* orthorhombic BiSbS$_{2}$I$_{2}$ (Pmn2$_{1}$), atomically thin sheet, 2 layers: PBE+D3 E$_{vac}$ − E$_{VBM}$ 5.71 eV
* trigonal Mo$_{4}$SSe$_{3}$Te$_{4}$ (P3m1), Bi-for-Te substitution (site 3 of 4), 1 in 12: LDA calculated energy of the lowest unoccupied state relative to the highest occupied state 0.000 eV
* CuPt-ordered GaP$_{0.5}$As$_{0.5}$, neutral Ga-site vacancy (next to 1 As and 3 P), 28-atom cell: PBE mean radial displacement of the defect's first coordination shell (positive outward) -0.138 Å, maximum atomic displacement in the host lattice 0.271 Å
* cubic Cs$_{2}$YAgF$_{6}$ (110) surface (Fm-3m), 6.6 Å film: rev-vdW-DF2 E$_{vac}$ − E$_{VBM}$ 6.37 eV
* trigonal Mg$_{6}$S$_{4}$TeSe (P3): PBEsol Hill shear modulus 15.75 GPa, E$_{VRH}$ 42.89 GPa, highest Gamma-point phonon wavenumber of the calculated cell 351.8 1/cm, mixing enthalpy with respect to P31m Mg$_{3}$S$_{2}$Se and P31m Mg$_{3}$S$_{2}$Te -1.150 meV atom⁻¹
* dhcp aluminum (10-10) surface, 9.9 Å film: PBEsol (remark: doubtful: it includes the strain energy of another functional's geometry) surface energy γ 1.07 J/m^2; vs experiment: Al (fcc, Fm-3m): mean surface energy = 1.169 J/m² (polycrystal, ultrasonic measurement)
* Mg3ZnSn2O8 (R-3m): r²SCAN+D3(BJ)-ATM incompressibility 165 GPa
* monoclinic SnGeS$_{2}$Se$_{2}$ (Pm), atomically thin sheet, 1 layer: LDA (remark: doubtful) E$_{vac}$ − E$_{VBM}$ 5.99 eV
* ferroelectric LN: PBEsol E$_{f}$ -2.68 eV/atom; vs experiment: formation enthalpy = -1365.2 kJ/mol (hexagonal, 298 K)
* NaTlGa2Te4 (I422): HSE06@PBE calculated bandgap 1.41 eV
* orthorhombic Ba$_{2}$ZnSb$_{2}$ (Ibam): PBE E$_{f}$ -0.87 eV/atom
* hexagonal Ba$_{3}$SrH$_{6}$N$_{2}$Se$_{12}$ (P-6): PBE (remark: doubtful: the cell and its end members may not have kept one structure) mixing enthalpy with respect to P-62m Ba$_{2}$H$_{3}$NSe$_{6}$ and P-62m Sr$_{2}$H$_{3}$NSe$_{6}$ 1.693 meV atom⁻¹
* orthorhombic AuIn$_{4}$ (110) surface (Ccce), 8.6 Å film: MACE-MPA-0 (machine-learned potential) surface energy γ 0.47 J/m^2
* rhombohedral RbYS$_{2}$ (11-20) surface (R-3m), 8.2 Å film: PBE surface energy γ 0.54 J/m^2
* Cd2SeTe (P3m1), Sb substituting for Te, 1 in 9: PBEsol energy of substitution 1.51 eV
* tetragonal La$_{2}$Co$_{2}$O$_{3}$Se$_{2}$ (100) surface (I4/mmm), 6.0 Å film: PBEsol (remark: not the ground state) electronic density of states near the Fermi level (within about 0.2 eV) 0.475 states/eV per atom, spin polarisation in the vicinity of the Fermi level -48.59 %, maximum local spin moment 1.921 μB
* NaCl-type strontium sulphide: PBE volume per atom 27.8 Å^3/atom; vs experiment: volume = 27.14 Å³/atom (diffraction)
* orthorhombic ordered PdGe$_{0.5}$Si$_{0.5}$ (Pmc2$_{1}$): PET-OMAD-S (machine-learned potential) (remark: without LO-TO splitting) ω$_{max}$(Γ) 344 1/cm
* tetragonal Rh$_{2}$Ni$_{3}$Al$_{10}$ (P4/mmm), neutral antisite Ni on the Al sublattice (next to 6 Al and 4 Ni), 30-atom cell, from the pure elements: SevenNet-l3i5 (machine-learned potential) defect formation energy 0.34 eV
* rhombohedral LiAl (lithium aluminide) (R-3m), Mg-for-Li substitution, under +2% of biaxial strain in the (111) plane, 12.5% Mg: PBEsol (remark: doubtful: differences from other cells or methods may come from unequal k-meshes, smearings or other settings) electronic density of states near the Fermi level (within about 0.4 eV) 0.262 states/eV per atom
* trigonal LiTi$_{3}$S$_{6}$ (P-3m1), Sn-for-Ti substitution (site 2 of 2), 1 in 9: r²SCAN+rVV10 (remark: doubtful: it includes the strain energy of another functional's geometry) energy of substitution 3.69 eV
* InGa3Se2S2 (P3m1), As substituting for S (next to 3 In), 1 in 8: LDA (remark: doubtful) calculated largest gap near E$_{F}$ 0.377 eV
* tetragonal ScSi$_{2}$NbO$_{8}$ (I-4m2): HSE06 calculated largest gap near E$_{F}$ 4.428 eV, calculated energy of the lowest unoccupied state relative to the highest occupied state 4.428 eV
* fcc copper (001) surface, 3.6 Å film: EAM (force field) surface energy γ 1.38 J/m^2; vs experiment: Cu (Fm-3m): mean surface energy = 1.65 J/m²
* I-copper tungsten sulfide (I-42m), atomically thin sheet, 2 layers: rev-vdW-DF2 CBM depth below vacuum 4.33 eV
* YLuCl$_{6}$, Te-for-Cl substitution in a sheet, 1 in 24: r²SCAN CBM depth below vacuum 5.59 eV
* monoclinic Y$_{2}$ScIn$_{3}$AlGaN$_{8}$ (Cm): LDA E$_{f}$ -0.96 eV/atom
* SrAl4 (I4/mmm), Y substituting for Sr, 1 in 5: PBEsol (remark: doubtful: it includes the strain energy of another functional's geometry) energy of substitution 0.33 eV
* PbCdSe2 (Pmn21), (100) surface, 6.1 Å film: r²SCAN CBM depth below vacuum 4.10 eV
* monoclinic CaCdBi$_{4}$O$_{12}$ (Pm): MACE-MPA-0 (machine-learned potential) E$_{f}$ -1.19 eV/atom
* monoclinic MoSTe (Cm), atomically thin sheet, 3 layers: r²SCAN+rVV10+SOC (remark: doubtful) CBM depth below vacuum 5.11 eV
* SnGeSi2O8 (Pm), Ta substituting for Sn, 1 in 4: PBEsol (remark: doubtful) energy of substitution -2.45 eV